Computed values

| compound | space group | system | method | volume [Å³ per atom] | experiment |
|---|---|---|---|---|---|
| rock-salt titanium(IV) carbide | Fm-3m | - | DFT-PBEsol | 9.9 | volume 10.13 Å³/atom (diffraction) |
| cubic indium monophosphide | F-43m | at 4 GPa | DFT-PBEsol | 24.1 | InP (F-43m) at ambient pressure: volume 25.27 Å³/atom (diffraction) |